rVV10 gives WVS₃Se in No. 156 (P = 4 GPa) a mean atomic volume of 18 Å³ per atom.
r²SCAN predicts that scheelite-type VScO₄ in No. 88 (uniaxial strain ε = -1.6% along [110]) has a mean atomic volume of 10 Å³ per atom. Experiment gives unstrained VScO4 (I41/amd) a volume of 11.79 Å³/atom (296 K, diffraction).
GGA-PBEsol predicts that CrCdKBr₆ in No. 149 has a mean atomic volume of 32 Å³ per atom.
GGA-PBEsol predicts that AuPd₂Ba₄ in No. 166 has a mean atomic volume of 32 Å³ per atom.
r²SCAN gives Al₄Nb in No. 87 a mean atomic volume of 16 Å³ per atom.
CHGNet 0.3.0 (machine-learned potential) gives CsCl-type RuV (uniaxial strain ε = +1.2% along [111]) a mean atomic volume of 14 Å³ per atom. In experiments on unstrained RuV (Pm-3m), the volume is 13.50 Å³/atom (diffraction).
CHGNet 0.3.0 (machine-learned potential) predicts that WZnPb₂O₆ in No. 225 has a mean atomic volume of 13 Å³ per atom.
SOGGA gives NbSrF₆ in No. 225 a mean atomic volume of 21 Å³ per atom.